{"formula": "Tl4PI", "sg": "No. 166", "case": "in the Cs4PI lattice", "xc": "HSE06", "remark": "without LO-TO splitting", "ω_max(Γ) [cm^-1]": 185}
{"formula": "Sn4SSeTe2", "sg": "No. 160", "case": "(11-20) in-plane biaxial strain of +2.4%", "xc": "PBEsol", "remark": "doubtful: the cells may differ in a second way, such as a distortion that only some of them made, so their differences needn't come from the stated change; without LO-TO splitting", "ω_max(Γ) [cm^-1]": 190}
{"formula": "Cd2Mg2SeTe3", "sg": "No. 42", "xc": "optPBE-vdW", "remark": "without LO-TO splitting", "ω_max(Γ) [cm^-1]": 262}
{"formula": "Zn3MgSe2Te2", "sg": "No. 156", "case": "P = 6 GPa", "xc": "PET-OMat-S+D3(BJ) (machine-learned potential)", "remark": "without LO-TO splitting", "ω_max(Γ) [cm^-1]": 367}
{"formula": "PbCdBa", "sg": "No. 194", "xc": "HSE06", "remark": "without LO-TO splitting", "ω_max(Γ) [cm^-1]": 131}
{"formula": "PbTlI3", "sg": "No. 148", "xc": "PBEsol", "remark": "without LO-TO splitting", "ω_max(Γ) [cm^-1]": 96}
{"formula": "LiAsF6", "sg": "No. 225", "experiment": "LiAsF6 (R-3): highest zone-centre phonon = 712 cm⁻¹ (powder, infrared absorption)", "xc": "PBEsol", "remark": "without LO-TO splitting", "ω_max(Γ) [cm^-1]": 671}
{"formula": "CaMg2NBi", "sg": "No. 123", "xc": "PBEsol", "remark": "without LO-TO splitting", "ω_max(Γ) [cm^-1]": 373}
{"formula": "CaH4O2BrCl", "sg": "No. 8", "case": "in the SrH4O2BrCl lattice", "xc": "MACE-MPA-0 (machine-learned potential)", "remark": "without LO-TO splitting", "ω_max(Γ) [cm^-1]": 3515}
{"formula": "Cs2CaMgP2", "sg": "P-4m2", "xc": "PET-MAD-S 1.6 (machine-learned potential)", "remark": "without LO-TO splitting", "ω_max(Γ) [cm^-1]": 296}
{"formula": "Zn2OS", "sg": "I-42d", "xc": "MACE-MPA-0 (machine-learned potential)", "remark": "without LO-TO splitting", "ω_max(Γ) [cm^-1]": 407}
{"formula": "Na2SICl3Br2", "sg": "No. 42", "xc": "MACE-MPA-0+D3(BJ) (machine-learned potential)", "remark": "doubtful: it relaxed to a cell whose proportions differ from the given one's by over 8%; without LO-TO splitting", "ω_max(Γ) [cm^-1]": 286}